Simulation summary

With hybrid DFT (HSE06), we obtain for cubic VMgO2 (Fd-3m, cubic) a calculated band gap of 3.1 eV.
With DFT (r2SCAN), we obtain for A15 Mo3Si (Pm-3n, cubic) a calculated band gap of 0.0 eV. Measurements on it find a band gap of 0 eV (a metal, no gap).
With DFT (r2SCAN), we obtain for tetragonal FeMn2B2 (I-4m2, tetragonal) a calculated band gap of 0.0 eV.
With DFT (r2SCAN), we obtain for hexagonal SnInPt2 (P-6m2, hexagonal) a calculated band gap of 0.0 eV.
Calculations on orthorhombic ZnS (Pbam, orthorhombic) with hybrid DFT (HSE06) yield a calculated band gap of 3.5 eV. Experimentally, ZnS (β, F-43m) has a band gap of 3.54 eV (300 K).
With DFT (r2SCAN), we obtain for orthorhombic ZrLa2O5 (Pnma, orthorhombic) a calculated band gap of 4.2 eV.
Calculations on orthorhombic NbTiB2 (Amm2, orthorhombic) with DFT (r2SCAN) yield a calculated band gap of 0.0 eV.
Calculations on cubic ordered Ga0.25Al0.75P (P-43m, cubic) with DD-RSH-CAM with spin-orbit coupling yield a calculated band gap of 2.4 eV.
With DFT-PBEsol, we obtain for monoclinic Hf2InBiO8 (P2, monoclinic) a calculated band gap of 1.5 eV.
With r2SCAN+rVV10, we obtain for trigonal Ta6CN2 (P-31m, trigonal) a calculated band gap of 0.0 eV.
With DFT (r2SCAN), we obtain for tetragonal SrGe2As2 (P42mc, tetragonal) a calculated band gap of 0.3 eV.
With hybrid DFT (HSE06), we obtain for Mg3Zn3In2N2S6 (Pca21) a calculated band gap of 1.7 eV.
Calculations on trigonal NaSi2N3 (P31, trigonal) with GW (G₀W₀@r2SCAN) yield a calculated band gap of 6.4 eV.
Calculations on rhombohedral Cr3Ta2Ge (R-3m, rhombohedral) with DFT (r2SCAN) yield a calculated band gap of 0.0 eV.
Calculations on monoclinic B2F4 (P21/c, monoclinic) with hybrid DFT (HSE06) yield a calculated band gap of 6.8 eV.
With DFT (r2SCAN), we obtain for hexagonal Fe5Mn3Ti4 (P-6m2, hexagonal) a calculated band gap of 0.0 eV.